compound & symmetry & system & theory & atomic volume [Å3/atom] & experimental value \\
\hline
ZrV3O8 & C2/m & -1% uniaxial strain along [010] & PBE & 11 & - \\
MgCdV3O8 & P6_3mc & - & PBE+U & 12 & - \\
Ga2GeSiO7 & Cm & - & MACE-MPA-0 (machine-learned potential) & 11 & - \\
NbMoCSi & Pmm2 & - & AM05 & 13 & - \\
ordered GaTe0.5Se0.5 & P4/mmm & - & LDA & 22 & - \\
MgGeN2 & P3m1 & -2.25% biaxial strain in the (0001) plane & MS2 & 12 & - \\
Hf2GeSiO8 & I-4 & - & PBEsol & 10 & - \\
Os & P63/mmc & - & LDA & 14 & volume = 13.99 Å³/atom (diffraction) \\
Ag3Sb3Bi2 & Pm & at 1.5 GPa & PET-MAD-S 1.6 (machine-learned potential) & 25 & - \\
SnGeSi & Cm & +0.8% biaxial strain in the (100) plane & optB88-vdW & 27 & - \\
delafossite CuInO2 & - & +1.5% biaxial strain in the (0001) plane & PBE & 15 & unstrained CuInO2 (R-3m): volume = 13.60 Å³/atom (diffraction) \\
Sr2ZnWO6 & P2_1/c & - & PET-OMat-S (machine-learned potential) & 13 & volume = 12.52 Å³/atom (diffraction) \\
CsPbFBr2 & P4/mmm & -1.5% uniaxial strain along [110] & MACE-MPA-0+D3(BJ) (machine-learned potential) & 35 & - \\
Al6NP5 & C222 & - & PBEsol & 19 & - \\
K4BeP2 & R-3m & - & PET-OMat-S (machine-learned potential) & 33 & volume = 32.36 Å³/atom (diffraction) \\
Cd2Zn2S3Se & P3m1 & - & SevenNet-l3i5 (machine-learned potential) & 24 & - \\
Ca4CTeI2 & C2/m & - & MACE-MPA-0 (machine-learned potential) & 30 & - \\
InB2N2Sb & P3m1 & - & r2SCAN+rVV10 & 12 & - \\
FeTaO4 & F222 & - & MACE-MPA-0 (machine-learned potential) & 13 & - \\
CsPd2F5 & Imma & - & PET-MAD-S 1.6 (machine-learned potential) & 17 & volume = 17.03 Å³/atom (diffraction) \\
Mg2CdZnO4 & C2/m & -1% biaxial strain in the (100) plane & PBEsol & 10 & - \\
TiSiC2 & P3m1 & - & SevenNet-0 (machine-learned potential) & 12 & - \\
HfTa4C5 & C2/m & -2.4% uniaxial strain along [010] & PBEsol & 11 & - \\
GaAlNP & Cm & +1.6% biaxial strain in the (001) plane & PBEsol & 15 & - \\